Calculations on RhAu8 (I4/mmm) (uniaxially strained by -1.5% along [001]) with r2SCAN meta-GGA yield a calculated energy gap of 0.00 eV. Experimentally, unstrained TeO2 (α, P41212) has an optical gap of 3.75 eV. Calculations on γ-tellurium(IV) oxide ([010]–[100] shear strain: +2.25%) with HSE06 hybrid DFT yield a calculated energy gap of 4.22 eV. With DFT-LDA, we obtain for LaCeCu2Si2 (P-6m2) a calculated energy gap of 0.00 eV. Calculations on SnGePb4 (P3m1) with DFT-LDA yield a calculated energy gap of 0.00 eV. As measured, unstrained RuAl (Pm-3m) has a band gap of 0 eV (metallic, no gap). With HISS, we obtain for B2 ruthenium monoaluminide (Pm-3m) ([001]–[110] shear strain: +4.5%) a calculated energy gap of 0.00 eV. Calculations on ScSbY2O6 (R3) with HSE06 hybrid DFT yield a calculated energy gap of 3.93 eV. With SCAN0, we obtain for ReSTe (F-43m) (+1.5% uniaxial strain along [110]) a calculated energy gap of 1.14 eV. Calculations on C4H5NO3 (P212121) with HSE06+D3 yield a calculated energy gap of 5.86 eV. Calculations on Cu2HgGeSeTe3 (Cm) with N12 yield a calculated energy gap of 0.00 eV. Calculations on SrRhO3 (Imma) with HSE06 hybrid DFT yield a calculated energy gap of 0.00 eV. Calculations on Al7PSb6 (I-4m2) (+1.5% strain along [100], no Poisson relaxation) with r2SCANh yield a calculated energy gap of 1.54 eV. With PBEsol+DMFT, we obtain for NiCo6In (P4/mmm) a calculated energy gap of 0.00 eV. Calculations on Pb3SeTe2 (I4/mmm) (at 3 GPa) with HSE06 hybrid DFT yield a calculated energy gap of 0.69 eV. With HSEsol, we obtain for Y3Ru2Zn4 (C2/m) (under biaxial strain of +3% in the (001) plane) a calculated energy gap of 0.00 eV. Calculations on BaSrLaTaO6 (Cm) (+3% strain along [001], no Poisson relaxation) with HSE06 hybrid DFT yield a calculated energy gap of 5.11 eV. Calculations on NbTiN (P4/nmm) with BEEF-vdW yield a calculated energy gap of 0.00 eV.